First-principles data

rSCAN run on tetragonal Cr2ZrHf2N5 (No. 139), on the lattice of Hf2ZrTi2N5 finished: net magnetization = 0.6 μB per atom
PBEsol run on orthorhombic Al4NiRhRuCu (No. 25), +1.5% shear strain between [100] and [010] finished: density of states N(E) averaged over approximately E_F ± 0.2 eV = 0.457 states/eV per atom, strain energy per atom = 1.129 meV atom⁻¹, shear stress τ = 1.882 GPa
rev-vdW-DF2 run on tetragonal Sn3RhLa (No. 107) finished: density of states N(E) averaged over approximately E_F ± 0.2 eV = 0.364 states/eV per atom
PBE+D3(BJ) run on tetragonal CuNaF2 (No. 123) (remark: doubtful) finished: density of states N(E) averaged over approximately E_F ± 0.2 eV = 0.221 states/eV per atom
r2SCAN run on monoclinic GeSiN2O (No. 9) finished: volume per atom = 13 Å^3/atom
r2SCAN run on monoclinic Nb2Se3 (No. 11), -1.5% biaxial strain in the (001) plane finished: volume per atom = 20 Å^3/atom [measured: unstrained Nb2Se3 (P21/m): volume = 20.02 Å³/atom (diffraction)]
PET-OMAD-S (machine-learned potential) run on monoclinic In6PAs3Sb2 (No. 8) (remark: without LO-TO splitting) finished: highest-frequency Γ mode without LO–TO splitting = 293 cm⁻¹
PBE run on InGaSc2N4 (R3m) finished: average electron effective mass = 0.20 m0
PBEsol run on CoSe (P63/mmc) finished: unit-cell edge length a = 3.551 Å, unit-cell edge length c = 5.104 Å, mass per unit volume = 8.218 g/cm3, mean nearest-neighbour distance = 2.415 Å, shortest Se–X distance (X in the first shell) = 2.415 Å, longest Se–neighbour distance in the first coordination sphere = 2.415 Å [measured: a = 3.629, c = 5.301 Å (NiAs type), density = 7.65 g/cm³ (288 to 298 K)]
MACE-MPA-0 (machine-learned potential) run on cubic Al2Pt (No. 225), on the lattice of PtIn2 finished: lowest q = 0 optical phonon frequency ν_opt (minus sign if imaginary) = 99.90 cm⁻¹
PBE run on monoclinic ZrCdY2O6 (No. 14), +3% uniaxial strain along [100], other dimensions held finished: mean nearest-neighbour distance = 2.176 Å, shortest Cd–X distance (X in the first shell) = 2.233 Å, longest Cd–neighbour distance in the first coordination sphere = 2.250 Å
r2SCAN+D3(BJ) run on β-GaS (P63/mmc), started as P63/mmc finished: volume per atom = 22 Å^3/atom [measured: volume = 21.57 Å³/atom (diffraction)]
LDA run on trigonal MoW2NbS8 (No. 156), +1% biaxial strain in the (0001) plane finished: calculated energy gap = 0.0 eV
PET-OMAD-S (machine-learned potential) run on rhombohedral Si7Ge3Sn4 (No. 160) finished: G_VRH = 25.55 GPa, E_Hill = 67.55 GPa, c11 = 99.68 GPa, c12 = 40.40 GPa, c13 = 43.29 GPa, c33 = 117.7 GPa
LDA run on trigonal ScGe2SbTe5 (No. 156) finished: directional harmonic mean hole mass ⟨1/m_h*⟩⁻¹ = 0.137 m0
PBE run on trigonal Co7GeSi (No. 156) finished: density of states N(E) averaged over approximately E_F ± 0.2 eV = 1.124 states/eV per atom, DOS spin polarization near E_F = -58.92 %, largest local spin magnetic moment μ_spin = 1.569 μB
PBE run on cubic CaB6 (No. 221), +2.4% biaxial strain in the (110) plane finished: mass per unit volume = 2.369 g/cm3, mean nearest-neighbour distance = 1.884 Å, shortest B–X distance (X in the first shell) = 1.682 Å, longest B–neighbour distance in the first coordination sphere = 1.769 Å, strain component in the direction normal to (110) = -1.692 % [measured: unstrained CaB6 (CaB6 type, Pm-3m): density = 2460 kg/m³, or 2.46 g/cm³]
PBE run on L10 PdFe (No. 123), no spin finished: density of states N(E) averaged over approximately E_F ± 0.4 eV = 2.329 states/eV per atom, total energy with respect to the ferromagnetically initialised solution = 873.3 meV per Fe atom
PBE run on beta-NaFeO2-type MgSiN2, +1.2% biaxial strain in the (010) plane finished: volume per atom = 11 Å^3/atom
WC run on tetragonal TaVO4 (No. 119), spins ferromagnetic finished: net magnetization = 0.3 μB per atom
LDA run on InAl3O6 (R3), +2% biaxial strain in the (0001) plane finished: strain energy per atom = 11.65 meV atom⁻¹, ⟨σ_∥⟩ (tension positive) = 9.832 GPa
r2SCAN+rVV10 run on orthorhombic Zr5SnBa4O15 (No. 65) finished: average electron effective mass = 0.88 m0
r2SCAN run on orthorhombic Hf2SrBaO6 (No. 44) (remark: doubtful) finished: directional harmonic mean hole mass ⟨1/m_h*⟩⁻¹ = 1.977 m0
PBEsol run on hexagonal SiC (No. 187) finished: density of states N(E) averaged over approximately E_F ± 0.2 eV = 0.291 states/eV per atom, mean magnitude of the group velocity on the Fermi surface = 10.80 10⁵ m/s
PBE run on trigonal Ta3Ti3C4Si2 (No. 156), -1.6% biaxial strain in the (0001) plane finished: density of states N(E) averaged over approximately E_F ± 0.4 eV = 0.351 states/eV per atom, strain energy per atom = 6.087 meV atom⁻¹, ⟨σ_∥⟩ (tension positive) = -4.801 GPa
HSE06 run on xenotime-type LuPO4 finished: calculated energy gap = 8.0 eV [measured: band gap = 8.3 eV]
PBE run on monoclinic NiPtGeSi (No. 6), at 15 GPa finished: volume per atom = 13 Å^3/atom
LDA run on rhombohedral TiLi8O6 (No. 148) finished: calculated E_g (direct) = 3.389 eV
LDA run on rhombohedral ordered Sc0.5In0.5N (No. 166) (remark: doubtful: it includes the strain energy of another functional's geometry) finished: ΔE_f = -1.1 eV per atom
rev-vdW-DF2 run on NbWS4 (Cm), +3.6% shear strain between [001] and [010] finished: density of states N(E) averaged over approximately E_F ± 0.2 eV = 0.460 states/eV per atom
PBEsol run on monoclinic AlGaIn2N4 (No. 6), +2% uniaxial strain along [010] finished: volume per atom = 13 Å^3/atom
PBE run on marcasite-type RuTe2 (Pnnm) finished: calculated E_g (direct) = 1.077 eV